Computed values

Crystal & Space group & Method & Mean atomic volume [Å³ per atom] & lab value \\
\hline
Au₂NpSi₂ & I4/mmm, #139 & DFT-LDA & 18 & volume 18.44 Å³/atom (diffraction) \\